Simulation summary

SrPdF6 (space group R-3)
functional: PET-MAD-S 1.6+D3(BJ) (machine-learned potential)
remark: without LO-TO splitting
highest Γ-point phonon frequency: 591 cm-1

RbNa2CuO2 (space group Pnnm)
functional: HSE06
V/N: 18 A^3/atom

Pd6Ge2Si (space group P-62m), on the lattice of Ni6Ge2Si
functional: PBEsol
DOS within ~0.2 eV of EF: 0.189 states/eV per atom

Ta3MoAs4 (space group C2)
functional: HSE06
DOS within ~0.2 eV of EF: 0.373 states/eV per atom

V2CuCS2 (space group P3m1, no. 156)
functional: PBEsol
lowest Γ-point phonon frequency excluding acoustic modes (imaginary reported as negative): 98.86 cm-1

Sc2ZrN3 (space group Immm, no. 71)
functional: r2SCAN
formation enthalpy: -2.2 eV/atom

NbCo5 (space group Cmmm, no. 65)
functional: r2SCAN
crystallographic density Dx: 9.169 g/cm³
mean nearest-neighbour (NN) spacing: 2.458 angstrom
a: 3.561 angstrom
lattice parameter b: 11.02 angstrom
lattice parameter c: 3.577 angstrom
average nearest-neighbor distance at the 12-coordinate Co site: 2.541 angstrom

gadolinium nickel borocarbide (GdNi2B2C) (space group I4/mmm, no. 139)
functional: HSE06
lowest Γ-point phonon frequency excluding acoustic modes (imaginary reported as negative): 110.5 cm-1

LaIr2Zn2 (space group I4/mmm, no. 139)
functional: MACE-MPA-0 (machine-learned potential)
C44: 2.83 GPa
isotropic Poisson ratio (VRH): 0.452

Sr2LaFeRu2O9 (space group P-3m1, no. 164)
functional: PBEsol
remark: doubtful: the cell and its end members may not have kept one structure
energy of mixing ΔE_mix (reference states: Sr2LaFe3O9 and Sr2LaRu3O9, both in space group P-3m1): -12.76 meV atom⁻¹

WMoAl2 (space group Pmmm, no. 47)
functional: revTPSS
computed Eg: 0.0 eV

NbNiSi2 (space group P4/nmm, no. 129)
functional: PBEsol
remark: without LO-TO splitting
highest Γ-point phonon frequency: 393 cm-1

BaPtInSn2 (space group Imm2, no. 44), +1.6% biaxial strain in the (001) plane, other dimensions held
functional: PBEsol
lowest Γ-point phonon frequency excluding acoustic modes (imaginary reported as negative): 46.54 cm-1

Ti2NiSi (space group P4/mmm, no. 123)
functional: HSE06
V/N: 14 A^3/atom

CsKOsO4 (space group I-4, no. 82), on the lattice of CsRbOsO4
functional: HSE06
computed Eg: 2.6 eV

Zn3Sc2O6 (space group R3m, no. 160)
functional: PBEsol
hole effective mass (harmonic mean over directions): 1.017 mₑ
Voigt–Reuss–Hill shear modulus: 51.54 GPa
Hill-averaged Young's modulus: 139.2 GPa
C11: 245.3 GPa
C12: 148.6 GPa

MgHgZnSe3 (space group P3m1), -1% biaxial strain in the (11-20) plane
functional: PET-MAD-S 1.6 (machine-learned potential)
energy relative to the unstrained structure: 1.252 meV atom⁻¹
direction-averaged in-plane stress σip (positive for tension): -0.805 GPa

BN (space group Fmm2), +3.6% shear strain between [001] and [010]
functional: GFN1-xTB (tight binding)
remark: without LO-TO splitting
highest Γ-point phonon frequency: 1254 cm-1
measured: unstrained BN (hexagonal layered (h-BN), P63/mmc): highest zone-centre phonon 1365 cm⁻¹ (powder, Raman spectroscopy)

SrBiBS4 (space group C2/m, no. 12), -1.2% biaxial strain in the (100) plane
functional: r²SCAN+D3(BJ)-ATM
computed Eg: 2.1 eV

ScPd2Cu (space group P4/mmm, no. 123)
functional: rVV10
V/N: 16 A^3/atom

MnHfH6 (space group R-3m)
functional: HISS
V/N: 6 A^3/atom

Hf3STe5 (space group P3m1, no. 156)
functional: LDA
DOS within ~0.2 eV of EF: 0.294 states/eV per atom

SnGeO2 (space group P4mm, no. 99), -3% biaxial strain in the (001) plane
functional: r²SCAN+rVV10
remark: without LO-TO splitting
highest Γ-point phonon frequency: 556 cm-1

Nb2MoAu2 (space group I4/mmm, no. 139)
functional: optB88-vdW
computed Eg: 0.0 eV

Cd7S4Se3 (space group R3m, no. 160)
functional: PET-OMat-S (machine-learned potential)
bulk elastic modulus: 49 GPa

Ta4Nb4MnFe (space group Cmmm), +2.4% uniaxial strain along [010], other dimensions held
functional: HSE06
computed Eg: 0.0 eV

AlGeO3 (space group P-31m, no. 162)
functional: PBEsol
lowest Γ-point phonon frequency excluding acoustic modes (imaginary reported as negative): 193.8 cm-1
mean electronic dielectric constant ε∞: 3.559
isotropic average of the lattice thermal conductivity tensor at room temperature: 39.40 W/m-K
phonon thermal conductivity κph in the plane normal to c at room temperature: 45.02 W/m-K
κL along the c axis at room temperature: 28.15 W/m-K
isotropic average of the lattice thermal conductivity tensor at room temperature in the absence of isotopic disorder: 40.80 W/m-K

InAl3N4 (space group R3m)
functional: PBEsol
V/N: 12 A^3/atom

Zr3MnO (space group Pm-3m, no. 221), -3% uniaxial strain along [110], other dimensions held
functional: PBEsol+U
remark: doubtful
energy relative to the unstrained structure: 11.19 meV atom⁻¹
uniaxial stress (tension positive): -6.787 GPa

CaCd3O4 (space group Pm-3m)
functional: HSE06
remark: doubtful: it includes the strain energy of another functional's geometry
formation enthalpy: -1.5 eV/atom

Ga2Al3PSb4 (space group R3m)
functional: HSE06
V/N: 27 A^3/atom

Hf2WPd (space group Cmmm)
functional: HISS
DOS within ~0.4 eV of EF: 0.528 states/eV per atom